DFT results

Within r2SCAN+U, La₇AgMn₈O₂₄ [#221] is found to have a m(Mn) of 3.27 μ_B.
Electrons in Ti₂Ni₂AlSb [#122] was studied in HSE06 + spin-orbit coupling, where its Seebeck coefficient (1e+18 cm⁻³ doping, 600 K) equals -621 μV K⁻¹, its Seebeck coefficient (1e+19 cm⁻³ doping, 600 K) equals -443 μV K⁻¹, its Seebeck coefficient (1e+20 cm⁻³ doping, 600 K) equals -252 μV K⁻¹ and its Seebeck coefficient (1e+21 cm⁻³ doping, 600 K) equals -91 μV K⁻¹.
Electrons in Ta₃SBr₇ [#8] was studied in r2SCAN + spin-orbit coupling (remark: The undoped crystal's own electrons and holes change the coefficient by 10 μV/K or more up to 10¹⁹ per cm³ at 900 K, and the second set's often at heavier doping and lower temperature too. Those values hang on the gap, and on giving electrons and holes the same relaxation time. r2SCAN usually makes a gap too narrow. HSE06 gives these bands a gap of 1.58 eV), where its Seebeck coefficient (1e+18 cm⁻³ doping, 900 K) equals -373 μV K⁻¹, its Seebeck coefficient (1e+19 cm⁻³ doping, 900 K) equals -508 μV K⁻¹, its Seebeck coefficient (1e+20 cm⁻³ doping, 900 K) equals -360 μV K⁻¹ and its Seebeck coefficient (1e+21 cm⁻³ doping, 900 K) equals -156 μV K⁻¹.
Within r2SCAN meta-GGA, AgScP₂O₇ [#5] (at T = 300 K) is found to have an a-axis κph within one 100 nm crystallite of 2.4 W m-1 K-1, a κL along b in a single 100 nm grain of 1.7 W m-1 K-1 and a lattice thermal conductivity along the c axis within a single 100 nm grain of 2.8 W m-1 K-1.
Within r2SCAN+U and HSE06, SrLaVO4 [I4mm] is found to have a highest polar LO phonon frequency of 751 cm⁻¹.
Within r2SCAN+U and HSE06, LuCrO3 [Pnma] is found to have an ε(0) of 16. In the lab, it shows a static permittivity of 20 (polycrystal, impedance spectroscopy).
Within r2SCAN+rVV10, LiUO2(AsO4)·4H2O [P4/n] is found to have an E_above_hull of 0.0 meV/atom, an E_coh of 4.42 eV per atom, a volumetric mass density of 3.66 g/cc and a formation energy E_f calculated with spin–orbit coupling (SOC) of -1.670 eV per atom.
La2MgSnO6 [P21/c] was studied in r2SCAN meta-GGA, where its optical dielectric constant equals 4.23, its vibrational part of the static dielectric constant equals 17.4, its refractive index equals 2.06, its birefringence magnitude equals 0.036, its normal-incidence reflectance below the band gap equals 0.119 and its electronic part of the polarisability (αel) equals 16.1 Å³ per formula unit.
Within HSE06 + spin-orbit coupling, electrons in Mg₂B₂₄C [#118] is found to have a Seebeck coefficient (1e+18 cm⁻³ doping, 300 K) of -448 μV K⁻¹, a Seebeck coefficient (1e+19 cm⁻³ doping, 300 K) of -255 μV K⁻¹, a Seebeck coefficient (1e+20 cm⁻³ doping, 300 K) of -100 μV K⁻¹ and a Seebeck coefficient (1e+21 cm⁻³ doping, 300 K) of -35 μV K⁻¹.
Within HSE06 + spin-orbit coupling, electrons in Cu2HgSnTe2Se2 [C2] is found to have a maximum power factor per unit relaxation time (PF/τ) for Seebeck magnitudes ≥ 100 μV/K at room temperature of 0.87 ×10¹⁰ W/(m K² s) and a maximum power factor per unit relaxation time (PF/τ) for Seebeck magnitudes ≥ 100 μV/K at 600 K of 11 ×10¹⁰ W/(m K² s).
Ba₃SrMg₂Te₂O₁₂ [#160] was studied in r2SCAN meta-GGA, where its refractive index for light polarized perpendicular to the c axis equals 1.918 and its refractive index for light polarized along the c axis equals 1.917.
Within r2SCAN meta-GGA, KNaSi₂O₅ [#14] (at T = 600 K) is found to have a lattice contribution to the thermal conductivity of 1.4 W m-1 K-1, a κ_lat without phonon-isotope scattering of 1.4 W m-1 K-1, a polycrystalline lattice thermal conductivity (100 nm grain size) of 1.4 W m-1 K-1, a phonon thermal diffusivity Dph of 0.53 mm²/s, an isochoric heat capacity Cv of 2.69 MJ/(m³ K) and a heat-capacity-weighted mean anharmonic linewidth relative to frequency (%) of 6.6.
IrSbS [#29] (at T = 600 K) was studied in r2SCAN meta-GGA, where its lattice thermal conductivity along the a axis equals 10 W m-1 K-1, its κL along b equals 9.0 W m-1 K-1 and its phonon thermal conductivity parallel to c equals 10 W m-1 K-1.
SrThP₂S₈ [#135] (at T = 600 K) was studied in r2SCAN+rVV10, where its median heat-carrier MFP equals 34 nm, its median group velocity of heat-carrying phonons equals 2.0 km/s and its thermal-conductivity-weighted median phonon lifetime equals 16 ps.
Electrons in Sr2CaP2 [Cmc21] was studied in HSE06 + spin-orbit coupling, where its Seebeck coefficient (1e+18 cm⁻³ doping, 300 K) equals -401 μV K⁻¹, its Seebeck coefficient (1e+19 cm⁻³ doping, 300 K) equals -212 μV K⁻¹, its Seebeck coefficient (1e+20 cm⁻³ doping, 300 K) equals -70 μV K⁻¹ and its Seebeck coefficient (1e+21 cm⁻³ doping, 300 K) equals -46 μV K⁻¹.
ScTaNbO₆ [#102] was studied in r2SCAN and HSE06, where its optical dielectric constant equals 5.00, its vibrational part of the static dielectric constant equals 50.6, its refractive index equals 2.24, its birefringence magnitude equals 0.121, its normal-incidence reflectance below the band gap equals 0.146 and its electronic part of the polarisability (αel) equals 14.6 Å³ per formula unit.